Simulation summary

TaTe2 (space group Pnma) by SevenNet-0 (machine-learned potential) (remark: doubtful: it includes the strain energy of another functional's geometry) → enthalpy of formation -0.40 eV atom⁻¹
Hf3NbC4 (space group Pm-3m) by MACE-MPA-0 (machine-learned potential) → bulk elastic modulus 296 GPa
Co5Cu (space group P-3m1), +1.6% biaxial strain in the (0001) plane by GGA-PBE → cell volume per atom 11.3 Å³ per atom
LiAlO2 (space group R3m), at 4.5 GPa by GGA-PBE → calculated Eg (direct) 5.679 eV
titanium dioxide(B), +3% biaxial strain in the (001) plane by Buckingham (force field) → strain energy Es 23.22 meV atom⁻¹, mean in-plane stress (negative in compression) 9.683 GPa
HfN3Ti2 (space group I4/mmm), +2.25% biaxial strain in the (001) plane by GGA-PBE → DOS within ~0.2 eV of EF 0.409 states/eV per atom, strain energy Es 19.32 meV atom⁻¹, mean in-plane stress (negative in compression) 12.60 GPa
Hf3NbO8 (space group P-4m2), +0.8% biaxial strain in the (110) plane by r²SCAN (remark: doubtful: the average over energy may be far from the value at the Fermi level itself, and can even change the other way) → DOS within ~0.4 eV of EF 0.258 states/eV per atom
Mg2SSe (space group P3m1) by GW (G0W0@LDA) → calculated E_gap 3.92 eV
silica (space group Fd-3m), -2.4% uniaxial strain along [111] by GGA-PBEsol → cell volume per atom 16.9 Å³ per atom; vs expt.: unstrained SiO2 (Fd-3m): volume 15.04 Å³/atom (diffraction)
Ge4Li9 (space group P63/mmc) by GGA-PBE → wavenumber of the lowest-lying optical phonon at the Brillouin zone centre (negative if imaginary) 34.83 cm^-1
Cd4SeTe3 (space group Cm), -1.2% biaxial strain in the (100) plane by PW91 → direction-averaged hole mass mh (harmonic mean) 0.153 m_e, strain energy Es 2.084 meV atom⁻¹, mean in-plane stress (negative in compression) -0.816 GPa
MoWO5 (space group Cmmm) by LAK → DOS within ~0.4 eV of EF 0.355 states/eV per atom
CN8Si5 (space group F-43m) by GFN1-xTB (tight binding) → elastic stiffness c44 212.9 GPa, Poisson's ratio (Voigt–Reuss–Hill average) 0.204, HV (empirical estimate) 30.75 GPa, polycrystalline P-wave velocity 12.02 km/s, polycrystalline transverse sound velocity 7.326 km/s, Debye temperature from elastic constants 1191 K
N2NbTi (space group P4/mmm), +2.4% biaxial strain in the (110) plane, other dimensions held by GGA-PBEsol → DOS within ~0.2 eV of EF 0.499 states/eV per atom, strain energy Es 26.34 meV atom⁻¹, mean in-plane stress (negative in compression) 17.30 GPa
Mo2NbS8W (space group P3m1) by optB88-vdW (remark: doubtful: it includes the strain energy of another functional's geometry) → enthalpy of formation -1.14 eV atom⁻¹
Mn3SnN (space group R-3m), +1.6% biaxial strain in the (0001) plane by GGA-PBE → DOS within ~0.4 eV of EF 0.666 states/eV per atom, maximum atom-resolved spin moment 2.416 Bohr magnetons, strain energy Es 4.771 meV atom⁻¹, mean in-plane stress (negative in compression) 3.793 GPa; vs expt.: unstrained Mn3SnN (Pm-3m): ordered moment 2.5 μB (powder, for Mn, 250 K, neutron diffraction)